{"formula": "high quartz (SiO2)", "case": "-2.25% uniaxial strain parallel to [0001]", "measured": "unstrained SiO2 (P42/mnm): optical gap = 8.75 eV (single crystal, 290 K, optical absorption threshold)", "xc": "PBE0", "calculated smallest direct gap [eV]": 8.411}
{"formula": "Pt4SiPb3", "sg": "Pm", "xc": "PBEsol", "average DOS within approximately ±0.2 eV of the Fermi level [states/eV per atom]": 0.347}
{"formula": "Ga3AlAs4", "sg": "P-4m2", "case": "+2% biaxial strain in (001), no Poisson relaxation", "xc": "PBE", "remark": "without LO-TO splitting", "maximum zone-center phonon frequency (no LO-TO splitting) [cm-1]": 349}
{"formula": "GeC2O6", "sg": "C222", "xc": "PBE", "cell volume per atom [A^3/atom]": 10.7}
{"formula": "ZrMoN2", "sg": "P-6m2", "xc": "PBE", "enthalpy of formation [eV atom⁻¹]": -0.91}
{"formula": "Li2FeCr3O8", "sg": "Cc", "xc": "PBE+U", "enthalpy of formation [eV atom⁻¹]": -2.12}
{"formula": "Co3Ni3Cd2N2", "sg": "Pmmm", "case": "+4.5% uniaxial strain parallel to [100]", "xc": "r2SCAN", "net magnetic moment μ [Bohr magnetons per atom]": 0.50}
{"formula": "CoNiSi4", "sg": "P4/mmm", "case": "under biaxial strain of +1.5% in the (001) plane", "xc": "CHGNet 0.3.0 (machine-learned potential)", "E_strain [meV/atom]": 1.716, "average in-plane normal stress (+ tensile, − compressive) [GPa]": 0.645}